First-principles data

TlAlF4 in I4/mcm
functional: DFT (r2SCAN)
V/N: 14 Å³/atom
measured: volume 14.11 Å³/atom (diffraction)

Mn2Fe2PdZn in P4/nmm
functional: DFT (r2SCAN)
V/N: 13 Å³/atom

LaCo2Ni2B4 in P-4
functional: DFT (PBE)
V/N: 11 Å³/atom

tetragonal LiCuFe2Te4 in I-42m
functional: DFT (r2SCAN)
V/N: 27 Å³/atom

Cs$_{2}$BeTeS in Ima2
functional: HSEsol
V/N: 34 Å³/atom

Cs$_{2}$MgTiSe$_{4}$ in Fddd
functional: DFT (PBE)
V/N: 38 Å³/atom

Cs$_{2}$NaLiBr$_{4}$ in P4/mmm
functional: r2SCAN+rVV10
V/N: 36 Å³/atom

RhV$_{2}$O$_{5}$F in Pmn2$_{1}$
functional: DFT (r2SCAN)
V/N: 10 Å³/atom